Calculated properties

Calculations on cubic monocalcium silicate perovskite in Pm-3m, #221 (under uniaxial strain of +1% in the [001] direction) with HSE06 yield a theoretical smallest direct gap of 6.896 eV, a ΔE vs. the undeformed cell of 0.789 meV atom⁻¹ and a uniaxial stress (tension positive) of 2.756 GPa.

With PET-OMAD-S (machine-learned potential), we obtain for W2CuCS2 in P3m1 (remark: without LO-TO splitting) a top zone-centre optical mode of 648 1/cm.

With PET-OMAD-S (machine-learned potential), we obtain for Hf6CNO in P312, #149 (under uniaxial strain of -1.5% in the [1-100] direction) a volume of 15.0 Å³ per atom.

In experiments on CuPd (Pm-3m), the resistivity is 5.48 μΩ cm (polycrystal, 295 K, resistometry). Calculations on CuPd in P3m1, #156 with r2SCAN yield a phonon-limited in-plane resistivity ρ_ab at 300 K of 3.717 μΩ-cm, a phonon-limited resistivity along the c axis at 300 K of 4.455 μΩ-cm, an EPC constant λ of 0.147 and a mean free path of electrons at 300 K of 24.46 nm.